Crystal & Space group & Case & measured & Functional & Remark & Maximum zone-center phonon frequency (no LO-TO splitting) [cm^-1] \\
\hline
LaY2O4I & P4/mmm, no. 123 & on the lattice of LaSb2O4I & - & PBEsol & without LO-TO splitting & 542 \\
HgCd3O4 & Pmmm, no. 47 & +3% uniaxial strain along [010] & - & r²SCAN & without LO-TO splitting & 420 \\
Cu2TlAlS4 & I-42m, no. 121 & - & - & r²SCAN & without LO-TO splitting & 453 \\
InAl4Sb4P & Cm, no. 8 & - & - & r²SCAN & without LO-TO splitting & 392 \\
K3RbI4 & Cmmm, no. 65 & - & - & r2SCAN+D4 & without LO-TO splitting & 125 \\
Zr2Rh2AsP & P-4m2, no. 115 & - & - & SevenNet-0 (machine-learned potential) & without LO-TO splitting & 215 \\
Al4NP2Sb & P-4m2, no. 115 & - & - & HSE06 & without LO-TO splitting & 505 \\
Ta4W & R-3m, no. 166 & - & - & PBEsol & without LO-TO splitting & 175 \\
cubic perovskite BaMoO3 & - & -3% uniaxial strain along [111], other dimensions held & - & HSE12s+SOC & without LO-TO splitting & 603 \\
niobium pentoxide & C2/m, no. 12 & -0.8% uniaxial strain along [100] & unstrained Nb2O5 (N, C2/m): highest zone-centre phonon = 995 cm⁻¹ (298 K) & PBEsol & without LO-TO splitting & 951 \\
D022 NbNi3 & - & +2% uniaxial strain along [001], other dimensions held & - & PET-OMat-S (machine-learned potential) & without LO-TO splitting & 226 \\
Be2Hg4TeSe5 & Cm & -3% biaxial strain in the (001) plane & - & PBEsol & without LO-TO splitting & 527 \\
Mn2OsAl3 & P4/mmm, no. 123 & - & - & r²SCAN & doubtful; without LO-TO splitting & 410 \\
NiAs-type BaO & P63/mmc & -2.4% uniaxial strain along [1-100] & unstrained BaO (Fm-3m): highest zone-centre phonon = 146 cm⁻¹ (infrared TO mode) & WC & without LO-TO splitting & 433 \\
Ag2CdPbS2Se2 & Fmm2, no. 42 & - & - & PBEsol & without LO-TO splitting & 265 \\
Ag2CuTaTe4 & P-42m, no. 111 & at 6 GPa & - & r2SCAN+D3(BJ)-ATM & without LO-TO splitting & 226 \\
Ta5Mo & Cmmm & - & - & EAM (force field) & without LO-TO splitting & 194 \\
Ni2CuIn & I4/mmm, no. 139 & - & - & PET-OMat-S (machine-learned potential) & without LO-TO splitting & 241 \\
AlYPd2 & P4/mmm, no. 123 & - & - & PET-OMat-S (machine-learned potential) & without LO-TO splitting & 247 \\
MgRh2In & Fm-3m, no. 225 & - & - & CHGNet 0.3.0 (machine-learned potential) & without LO-TO splitting & 169 \\
magnesium selenide & P42/mnm, no. 136 & +2.25% shear strain between [001] and [110] & - & PBEsol & without LO-TO splitting & 310 \\
In4NAs3 & P3m1, no. 156 & at 4.5 GPa & - & GFN1-xTB (tight binding) & without LO-TO splitting & 446 \\
PdPt2Bi2 & R-3m, no. 166 & +1% biaxial strain in the (0001) plane & - & PBEsol & without LO-TO splitting & 170 \\
BaAg2 & P6/mmm, no. 191 & - & - & HSE06 & without LO-TO splitting & 119 \\